## cubic Ir6 Mo1 V1 [Fm-3m]
DFT-PBEsol results
volume per atom: 14.0 Å³/atom

## orthorhombic Co2 Nb1 Ta3 W6 [Immm]
PET-OMat-S (machine-learned potential) results
volume per atom: 16.0 Å³/atom

## hexagonal Ca1 Ga1 Zn1 [P63/mmc]
optB88-vdW results
volume per atom: 21.3 Å³/atom

## tetragonal Ni1 Ru1 W2 [P4/mmm]
PET-OMat-S (machine-learned potential) results
volume per atom: 14.2 Å³/atom

## NiAs-type TiSe [P63/mmc], -2% biaxial strain in the (11-20) plane
DFT-r2SCAN results
volume per atom: 16.8 Å³/atom
measured: unstrained TiSe (P63/mmc): volume = 17.06 Å³/atom (diffraction)

## rock-salt ScP [Fm-3m]
PET-OMat-S (machine-learned potential) results
volume per atom: 18.8 Å³/atom
measured: volume = 18.74 Å³/atom (diffraction)

## BaLu2O4 [Cmcm]
DFT-HSE06 results
volume per atom: 15.1 Å³/atom

## tetragonal Ca1 Hf1 Pt2 Sn1 [I-4m2]
r2SCAN+SOC results
volume per atom: 21.8 Å³/atom

## cubic Ca3 Ga1 O1 [Pm-3m], +0.8% biaxial strain in the (001) plane
DFT-HSE06 results
remark: doubtful: the k-mesh, or the interpolation on it, may be too coarse
volume per atom: 22.3 Å³/atom

## cubic Hf1 Ru2 Ti1 [Fm-3m], -1.2% biaxial strain in the (001) plane
DFT-HSE06 results
volume per atom: 15.3 Å³/atom

## TiPt2S2Se4 [P3m1]
vdW-DF-cx results
volume per atom: 20.2 Å³/atom

## tetragonal Mg3 S4 Sr1 [P4/mmm]
PET-OMAD-S (machine-learned potential) results
volume per atom: 20.1 Å³/atom

## tetragonal Au1 Ni1 Ti4 [P4/mmm]
DFT-PBEsol results
volume per atom: 15.3 Å³/atom

## AlBN2 [R3m], +2% biaxial strain in the (0001) plane
SOGGA11 results
volume per atom: 8.3 Å³/atom

## tetragonal Ge2 O8 Si1 Sn1 [P-4]
DFT-PBEsol results
volume per atom: 16.9 Å³/atom

## In2SeI4 [I4/mmm]
PET-OMAD-S (machine-learned potential) results
volume per atom: 37.4 Å³/atom